DFT results

| Crystal | Space group | Case | Functional | Remark | E<sub>form</sub> [eV atom⁻¹] | experiment |
|---|---|---|---|---|---|---|
| hexagonal LiBC | P6<sub>3</sub>/mmc, hexagonal | - | vdW-DF-cx | doubtful: it includes the strain energy of another functional's geometry | -0.40 | - |
| Ga2AlAsSe3 | Cm | - | DFT (r2SCAN) | - | -0.72 | - |
| Pt5Cu3 | R-3m | - | PET-OMat-S (machine-learned potential) | - | -0.15 | - |
| MgNi3 | P-4m2 | - | PET-OMat-S (machine-learned potential) | - | -0.11 | - |
| Pt7SnSb2 | I4/mmm | - | DFT (r2SCAN) | - | -0.34 | - |
| monoclinic Cd<sub>4</sub>SeS<sub>2</sub>Te | Cm, monoclinic | - | DFT (LDA) | - | -0.53 | - |
| PbCdSn2S4 | Pm | sheet, 1 layer | rVV10 | - | -0.53 | - |
| Y5Sn3 | I4/mcm | - | SevenNet-l3i5 (machine-learned potential) | - | -0.72 | Y5Sn3 (P63/mcm): formation enthalpy = -582.4 kJ/mol (calorimetry) |
| orthorhombic ordered Al<sub>0.625</sub>In<sub>0.375</sub> | Amm2, orthorhombic | - | vdW-DF3-opt1 | doubtful: it includes the strain energy of another functional's geometry | 0.16 | - |
| trigonal WMoS<sub>2</sub>Te<sub>2</sub> | P-3m1, trigonal | - | DFT (r2SCAN) | doubtful: it includes the strain energy of another functional's geometry | -0.51 | - |
| SnTaO3 | C2 | - | MACE-MPA-0 (machine-learned potential) | - | -2.31 | - |
| tetragonal BaY<sub>2</sub>O<sub>2</sub> | I4/mmm, tetragonal | - | DFT (PBEsol) | - | -2.35 | - |
| K4LiCuAsSb | Cm | - | DFT (PBEsol) | - | -0.39 | - |
| monoclinic SrCaYAgSe<sub>4</sub> | P2/m, monoclinic | - | DFT (PBEsol) | - | -1.58 | - |
| LaBiO4 | C2/c | - | DFT (PBEsol) | - | -2.08 | - |
| ScTiIr | P-62m | - | vdW-DF3-opt1 | doubtful: it includes the strain energy of another functional's geometry | -0.76 | - |